1. Ga2BAsSb2 (space group Imm2): PBE volume per atom 23.9 Å^3/atom
2. AlB2N2P (space group #156): LDA volume per atom 9.3 Å^3/atom
3. Pb2STe (space group R-3m), +1% biaxial strain in the (11-20) plane: PET-OMAD-S (machine-learned potential) volume per atom 29.8 Å^3/atom
4. ordered Si0.5Ge0.5 (space group #119): PBEsol volume per atom 21.3 Å^3/atom
5. CsLaCl4 (space group R-3m): PBEsol volume per atom 32.5 Å^3/atom
6. Mn3Pt3SbP2 (space group P-6): MACE-MPA-0 (machine-learned potential) volume per atom 16.0 Å^3/atom
7. ordered Ga0.75Al0.25Sb (space group #25), uniaxial strain ∥ [010]: +0.75%: PET-MAD-S 1.6+D3(BJ) (machine-learned potential) volume per atom 28.7 Å^3/atom
8. 1:2 ordered perovskite Ba3MgNb2O9: r²SCAN volume per atom 13.7 Å^3/atom [expt.: volume = 13.65 Å³/atom (diffraction)]
9. ordered Si0.5Ge0.5C2As4 (space group #215): PBE volume per atom 74.1 Å^3/atom
10. ordered Sn0.1Si0.4Ge0.5 (space group #8), uniaxial strain ∥ [010]: +0.75%: PET-OMat-S (machine-learned potential) volume per atom 23.4 Å^3/atom
11. ordered GaP0.75As0.25 (space group #38), at a pressure of 6 GPa: PET-MAD-S 1.6 (machine-learned potential) volume per atom 19.5 Å^3/atom
12. A15 Mo3Ga (space group Pm-3n), -0.75% uniaxial strain along [001]: PBE volume per atom 15.2 Å^3/atom [expt.: unstrained Mo3Ga (Pm-3n): volume = 15.06 Å³/atom (65 K, diffraction)]
13. NbNiSi (space group #216): LDA volume per atom 14.5 Å^3/atom
14. Hf3SiO8 (space group #10), at a pressure of 4 GPa: PBEsol volume per atom 11.1 Å^3/atom
15. BaVO2S (space group #25), ferromagnetic (001) planes stacked antiferromagnetically: PBEsol volume per atom 16.9 Å^3/atom
16. SrHfPt2Ga2 (space group Imm2), at 0.5 GPa: PET-OMAD-S (machine-learned potential) volume per atom 19.7 Å^3/atom
17. In2AlSb3 (space group #164): PET-OMat-S (machine-learned potential) volume per atom 27.4 Å^3/atom
18. ordered TiNb0.5Ta0.5Si2 (space group #47): PBE volume per atom 15.3 Å^3/atom
19. anti-Ruddlesden–Popper Ba4As2O (space group #139): PBEsol volume per atom 32.5 Å^3/atom
20. IrRh (space group #123), -2.25% (001) biaxial strain: PBE volume per atom 13.9 Å^3/atom
21. CdZn4Se5 (space group I-4m2), -1.2% biaxial strain in the (001) plane: LDA volume per atom 22.7 Å^3/atom
22. cubic perovskite PbSnO3: MACE-MPA-0 (machine-learned potential) volume per atom 14.0 Å^3/atom [expt.: PbSnO3 (Fd-3m): volume = 15.39 Å³/atom (diffraction)]
23. Cd5HgTe6 (space group P3m1): Stillinger-Weber (force field) volume per atom 33.9 Å^3/atom
24. cubic Na3Bi: PBEsol volume per atom 27.4 Å^3/atom